Computed values

With r²SCAN, we obtain for Nb2Cd2O7 [#46] a static dielectric constant ε_0 of 288.8. In the lab, Nb2Cd2O7 (Fd-3m) shows a static permittivity of 310 (298 K, approximate). Calculations on NaInC2O6 [#15] with HSE06 yield a static dielectric constant ε_0 of 7.8. Calculations on RbZr2F9 [Pnma] with r²SCAN yield a static dielectric constant ε_0 of 14.4. Calculations on YNbO4 [I41/amd] with HSE06 yield a static dielectric constant ε_0 of 13.2. With r²SCAN, we obtain for Li2CdTiO4 [I-42m] a static dielectric constant ε_0 of 8.3. With r²SCAN, we obtain for Ti3Na2O7 [#11] a static dielectric constant ε_0 of 25.8. With r²SCAN+rVV10, we obtain for Sr(BF4)2 [I4/m] a static dielectric constant ε_0 of 3.6. With r²SCAN+rVV10, we obtain for KBOF2 [#14] a static dielectric constant ε_0 of 5.0. Calculations on K2PdSeS [C2/m] with r²SCAN+rVV10 yield a static dielectric constant ε_0 of 8.8. With r²SCAN+rVV10, we obtain for ScNaS2 [#160] a static dielectric constant ε_0 of 14.1. Calculations on HfLiCsSe3 [#63] with r²SCAN yield a static dielectric constant ε_0 of 40.1. Calculations on K2NbO4H [#9] with r²SCAN yield a static dielectric constant ε_0 of 64.0. With r²SCAN, we obtain for LuBO3 [#146] a static dielectric constant ε_0 of 8.6. With r²SCAN, we obtain for ordered Cs0.2Li0.8Cl [#38] a static dielectric constant ε_0 of 5.5. Calculations on SrO2 [#139] with r²SCAN yield a static dielectric constant ε_0 of 12.2. Calculations on TiBaN2 [#129] with r²SCAN+rVV10 yield a static dielectric constant ε_0 of 29.6. With PBEsol, we obtain for SrBrCl [#129] a static dielectric constant ε_0 of 16.3. Calculations on ThKP3O10 [#19] with r²SCAN yield a static dielectric constant ε_0 of 9.9. Calculations on AgTlTe [#62] with r²SCAN+rVV10 yield a static dielectric constant ε_0 of 38.2. With r²SCAN+D4, we obtain for BiPS4 [#2] a static dielectric constant ε_0 of 21.6. Calculations on ZrScLi2N3 [#160] with r²SCAN yield a static dielectric constant ε_0 of 33.2. With r²SCAN, we obtain for Mg6V4O21As2 [#12] a static dielectric constant ε_0 of 19.4. With r²SCAN+rVV10, we obtain for CdAs2 [#98] a static dielectric constant ε_0 of 17.7. When it is measured, the static permittivity is 17 (in the basal plane, 295 K, far-infrared reflectivity). Calculations on wurtzite ZnTe [P63mc] with r²SCAN yield a static dielectric constant ε_0 of 10.2. Measurements on ZnTe (zincblende) find a static permittivity of 10.1 (unclamped).